Within r2SCAN+rVV10, rhombohedral KPt$_{2}$Se$_{3}$ (R$\bar{3}$m, rhombohedral) is found to have a volume of 25 Å³/atom.

Within r2SCAN+rVV10, orthorhombic BrCl$_{2}$K (Pbca, orthorhombic) is found to have a volume of 29 Å³/atom.

Within DFT-r2SCAN, monoclinic P$_{5}$Y (P2$_{1}$/m, monoclinic) is found to have a volume of 20 Å³/atom.

Within r2SCAN+rVV10, La2Br (P-3m1) is found to have a volume of 37 Å³/atom.

Within DFT-r2SCAN, cubic AuCa$_{2}$In (Fm$\bar{3}$m, cubic) is found to have a volume of 26 Å³/atom.

Within DFT-r2SCAN, tetragonal GaNi$_{4}$Pt$_{2}$Te$_{2}$ (I4mm, tetragonal) is found to have a volume of 16 Å³/atom.

Within r2SCAN+rVV10, monoclinic F$_{2}$HgO$_{2}$Pb$_{2}$ (C2/m, monoclinic) is found to have a volume of 18 Å³/atom.

tetragonal C$_{2}$FK$_{3}$Pd (P4/mmm, tetragonal) was studied in r2SCAN+rVV10, where its volume equals 23 Å³/atom.

SbAsO3 (P21) was studied in rev-vdW-DF2, where its volume equals 17 Å³/atom. Experiment gives SbAsO3 (P21/c) a volume of 16.22 Å³/atom (diffraction).

Within DFT-r2SCAN, monoclinic Ga$_{2}$Te$_{3}$ (Cc, monoclinic) is found to have a volume of 32 Å³/atom.

Na2Hg3PbBi4 (P4/mmm) was studied in DFT-PBEsol, where its volume equals 28 Å³/atom.

Within DFT-r2SCAN, C15 Pd$_{2}$Sr is found to have a volume of 20 Å³/atom. As measured, it has a volume of 19.77 Å³/atom (diffraction).

Within DFT-r2SCAN, tetragonal Hg$_{2}$Mg (I4/mmm, tetragonal) is found to have a volume of 22 Å³/atom. When it is measured, the volume is 21.60 Å³/atom (diffraction).

hexagonal CuLuSi (P6$_{3}$mc, hexagonal) was studied in DFT-r2SCAN, where its volume equals 17 Å³/atom. When CuLuSi (P63/mmc) is measured, the volume is 17.33 Å³/atom (diffraction).

Within DFT-PBE, CaIr2Si2 (I4/mmm) is found to have a volume of 17 Å³/atom.

Within r2SCAN+rVV10, cubic Ba$_{3}$Br$_{8}$Ca (P$\bar{4}$3m, cubic) is found to have a volume of 36 Å³/atom.

LiScCdP2 (P3m1) was studied in r2SCAN+rVV10, where its volume equals 18 Å³/atom.

CsTlMoO4 (I-4) was studied in DFT-r2SCAN, where its volume equals 25 Å³/atom.

Within DFT-r2SCAN, rhombohedral CrInS$_{3}$ (R3c, rhombohedral) is found to have a volume of 19 Å³/atom.

LiTaN2 (R-3m) was studied in DFT-r2SCAN, where its volume equals 10 Å³/atom.

Within DFT-r2SCAN, tetragonal Ba$_{3}$Ge$_{4}$Mg$_{4}$ (I4/mmm, tetragonal) is found to have a volume of 27 Å³/atom.

cubic K$_{2}$O$_{6}$TeZr (Fm$\bar{3}$m, cubic) was studied in DFT-r2SCAN, where its volume equals 13 Å³/atom.

Ir3Be5Si (I4mm) was studied in DFT-r2SCAN, where its volume equals 11 Å³/atom.

hexagonal BiCa (P6$_{3}$/mmc, hexagonal) was studied in DFT-PBEsol, where its volume equals 34 Å³/atom.